First-principles data

Measurements on Bi2Te3 (R-3m) find a bulk modulus of 28.1 GPa (powder, equation-of-state fit below 3.2 GPa). We ran r2SCAN+rVV10 on rhombohedral Bi2Te3 [R-3m] and found that its bulk modulus is 29 GPa.
When ZnPd4Si [Pnma] is calculated with r²SCAN, the shear modulus is 48 GPa and the Young's modulus is 130 GPa.
When SnZnCuAgTe4 [I-4] is calculated with HSE06, the calculated band gap is 0.50 eV.
We ran r²SCAN on Zn3Y2 [Cmmm] and found that its shear modulus is 31 GPa and its Young's modulus is 80 GPa.
When SrZnC2O6 [R-3] is calculated with r²SCAN, the calculated band gap is 4.72 eV.
We ran r²SCAN on AlNi4Fe3 [I4/mmm] and found that its formation energy is -0.21 eV per atom.
We ran r2SCAN+rVV10 on CuPt-ordered GaAs0.5P0.5 [R3m] and found that its magnetic moment is 0.00 μB per atom.
When ScLaGe [I4/mmm] is calculated with r²SCAN, the largest atomic moment is 0.26 μB, the magnetisation is 0.15 T, the size of the spin polarisation at Fermi level is 61 % and the lead of parallel spins over the best other order is 8 meV per magnetic atom.
We ran spin-polarised G0W0@r2SCAN (with r2SCAN+U's spin-orbit coupling added) on CuNa2F4 [P21/c] (start: r²SCAN) and found that its band gap by G0W0 from r2SCAN with spin-orbit coupling is 5.94 eV, its splitting of the conduction edge between the spins by G0W0 from r2SCAN with spin-orbit coupling is 1.50 eV and its margin from the conduction edge up to the lowest empty d level by G0W0 from r2SCAN with spin-orbit coupling is 0.00 eV.
When CuAsTe [Pnma] is calculated with r²SCAN, the formation energy is -0.07 eV per atom.
We ran r2SCAN+rVV10 on the (201) surface of HgAu2Se2 [C2/m] (remark: the crystal distorts in a learned potential) and found that its semilocal electron affinity is 4.16 eV and its semilocal ionisation energy is 5.54 eV.
We ran r²SCAN on the (101) surface of CoIr [Pmma] and found that its surface energy is 2.46 J/m².
We ran r2SCAN+rVV10 on D88 Zr5Si3 and found that its magnetic moment is 0.00 μB per atom.
In experiments on Nb2PbO6 (R3m), the volume is 13.62 Å³/atom (diffraction). We ran r²SCAN on rhombohedral Nb2PbO6 [R3m] and found that its volume is 13.8 Å³ per atom.
We ran HSEsol on Al8In3LaSb12 [P1] and found that its volume is 30.4 Å³ per atom.
We ran r2SCAN0 on Ba7Sr8Ca(O2)16 [P1] and found that its volume is 15.3 Å³ per atom.